First-principles data

monoclinic bismuth lead tantalum oxide BiPb$_2$TaO$_6$ [C2/m] / DFT (PBE) / hole effective mass (harmonic mean over directions) 0.480 mₑ
rhombohedral ordered GaP$_{0.6}$As$_{0.4}$ [R3m] / r2SCAN meta-GGA (remark: doubtful: it includes the strain energy of another functional's geometry) / formation energy from the elements -0.49 eV/atom
GeSc2S2Te2 [I-4m2] / r2SCAN meta-GGA / formation energy from the elements -1.15 eV/atom
Mg3Zn2O5 [R-3m], at 4 GPa / LAK / hole effective mass (harmonic mean over directions) 1.259 mₑ
hexagonal CsMgCl$_3$ [P6$_3$/mmc], -4.5% biaxial strain in the (0001) plane, other dimensions held / DFT-LDA (remark: without LO-TO splitting) / ω$_{max}$(Γ) 441 cm-1
scheelite HfGeO$_4$ / SevenNet-0+D3(BJ) (machine-learned potential) / volume 10.4 Å3/atom [observed: volume 10.34 Å³/atom (diffraction)]
orthorhombic ordered Sr$_{0.5}$Ca$_{0.5}$ZrO$_3$ [Pmm2] / DFT (PBE) (remark: doubtful) / hole effective mass (harmonic mean over directions) 1.880 mₑ
orthorhombic ordered Ta$_{0.5}$Nb$_{0.5}$MoAl$_6$ [Pmmm], -3.6% uniaxial strain along [100] / vdW-DF / electronic DOS in a window of about ±0.4 eV centered on the Fermi energy 0.331 states/eV per atom